First-principles data

Crystal, Space group, Case, Functional, Remark, Calculated electronic band gap [eV], observed
Sr3CaAu2O4Cl2, Pm, -, HSE06, -, 3.96, -
rhombohedral cesium hexafluoroaurate(V) (CsAuF₆), "R3̄, #148", -, HSE06, -, 4.77, -
cubic AlFeRuTa, "F4̄3m, #216", -, PBEsol+DMFT, -, 0.22, -
CsCl2, I4/mmm, "(110) surface, 10.0 Å film", r2SCAN, -, 2.62, -
tetragonal Ni₂PdPtSi₂, "P4mm, #99", -, HSE06, -, 0.00, -
romarchite (stannous oxide), -, -, HSE06+D3(BJ), doubtful: the result may owe much to the strain of another method's geometry, 0.29, band gap 0.7 eV
orthorhombic Cd₂BeTe₃, "Cmc2₁, #36", -, EV93, -, 1.92, -
MgHgSi2P4, I-4, -, r2SCAN0, -, 2.97, -